## tetragonal ZnHfN$_2$ (space group I$\bar{4}$2d, No. 122), (110) face, 9.9 Å film
HSE06 results
average nearest-neighbor distance ⟨d$_{NN}$⟩: 2.010 Å
film thickness t from the outermost nuclear positions: 8.492 Å
smallest interatomic separation: 1.926 Å

## Ga4BAs5 (space group R3m), neutral B vacancy, 40-atom cell
LDA results
calculated HOMO-LUMO energy gap ΔE$_{HL}$: 0.000 eV

## hexagonal FeIrGa (space group P$\bar{6}$2m, No. 189), neutral oxygen at an interstitial site, 27-atom cell
r2SCAN+rVV10 results
electronic density of states near the Fermi level (within about 0.4 eV): 0.399 states/eV per atom
spin polarization P close to the Fermi level: -20.60 %
total spin magnetic moment of the cell: 30.98 μ_B
maximum site-projected spin moment: 3.260 μ_B

## tetragonal NiCuZnAl (space group P4mm, No. 99), (110) face, 8.2 Å film
r2SCAN+rVV10 results
electronic density of states near the Fermi level (within about 0.2 eV): 0.373 states/eV per atom

## cubic TiMnCoSn (space group F$\bar{4}$3m, No. 216), neutral manganese on the cobalt site, 32-atom cell, from the pure elements
r2SCAN+rVV10 results
remark: doubtful: the cells may be in different spin or electronic states, so their differences needn't come from the stated change
formation enthalpy: 0.62 eV

## Pr2O2Te (space group I4/mmm), (101) surface, 7.6 Å film
PBEsol results
electronic density of states near the Fermi level (within about 0.2 eV): 2.384 states/eV per atom
spin polarization P close to the Fermi level: 100 %
maximum site-projected spin moment: 1.871 μ_B

## CuAl2-type iron digermanide, (100) face, 11.6 Å film
PBEsol results
electron work function: 4.76 eV

## fergusonite yttrium niobate
OFR2 results
calculated maximum bandgap in the neighbourhood of the Fermi energy: 3.641 eV
calculated HOMO-LUMO energy gap ΔE$_{HL}$: 3.641 eV
experiment: band gap 4.55 eV (monoclinic fergusonite, powder, UV-vis diffuse reflectance)

## BaZnO2 (space group P3121)
PBEsol results
cell volume per atom: 16.5 Å3/atom
experiment: volume 16.84 Å³/atom (diffraction)

## orthorhombic Ba$_2$SeTe (space group Pmmn, No. 59), (010) face, 10.2 Å film
HSEsol results
remark: doubtful: it includes the strain energy of another functional's geometry
surface energy γ: 0.30 J m⁻²

## rhombohedral KMg$_4$Bi$_3$ (space group R$\bar{3}$m, No. 166)
PBEsol results
heat of formation: -0.33 eV atom⁻¹

## MgFe6P4 (space group P-6m2)
r2SCAN results
remark: doubtful: the average over energy may be far from the value at the Fermi level itself, and can even change the other way
electronic density of states near the Fermi level (within about 0.4 eV): 0.856 states/eV per atom

## orthorhombic AgHS (space group Aem2, No. 39), 2D slab, 4 layers
r2SCAN+rVV10 results
electron affinity: 3.45 eV

## orthorhombic Ba$_3$SrO$_8$ (space group Immm, No. 71)
r2SCAN+D3(BJ) results
heat of formation: -2.13 eV atom⁻¹

## monoclinic SrAuO$_2$ (space group C2/m, No. 12), nitrogen incorporated on the oxygen sublattice (4-fold site), 1 in 12
AM05 results
calculated HOMO-LUMO energy gap ΔE$_{HL}$: 0.468 eV

## monoclinic InTe (indium monotelluride) (space group C2/m, No. 12)
PET-MAD-S 1.6+D3(BJ) (machine-learned potential) results
cell volume per atom: 35.4 Å3/atom
experiment: InTe (Fm-3m): volume 29.22 Å³/atom (diffraction)

## tetragonal ScAlGe (space group P4/nmm, No. 129)
PBEsol results
cell volume per atom: 17.6 Å3/atom

## As2S2Se (space group P21/c)
MACE-MPA-0+D3(BJ) (machine-learned potential) results
remark: doubtful: it relaxed to a cell whose proportions differ from the given one's by over 8%
cell volume per atom: 23.5 Å3/atom

## cubic V$_3$Al (space group Pm$\bar{3}$n, No. 223), niobium incorporated on the aluminum sublattice, 12.5% Nb
r2SCAN results
a: 4.793 Å
avg. dopant–NN distance (12 neighbors): 2.717 Å
lattice volume change on a per-atom basis: 0.656 %

## monoclinic InGa$_2$P$_3$ (space group C2/m, No. 12), (100) face, 11.9 Å film
r2SCAN results
electron affinity: 4.10 eV

## cubic Zr$_6$In$_2$N (space group Fm$\bar{3}$m, No. 225)
PET-OMAD-S (machine-learned potential) results
wavenumber of the lowest-lying optical phonon at the Brillouin zone centre (negative if imaginary): 101.5 cm-1

## Cu3SbS4 (space group Pmn21), Bi substituting for Cu (site 1 of 2), 1 in 12
HSE06 results
electronic density of states near the Fermi level (within about 0.4 eV): 0.007 states/eV per atom

## Mn3Cr5Fe3Si5 (space group R3m)
PBEsol results
remark: doubtful
B$_0$: 202 GPa

## trigonal K$_3$NaMo$_2$O$_8$ (space group P$\bar{3}$m1, No. 164), neutral oxygen-site vacancy (2-fold site), 42-atom cell
HSE06 results
calculated maximum bandgap in the neighbourhood of the Fermi energy: 3.209 eV
calculated HOMO-LUMO energy gap ΔE$_{HL}$: 3.209 eV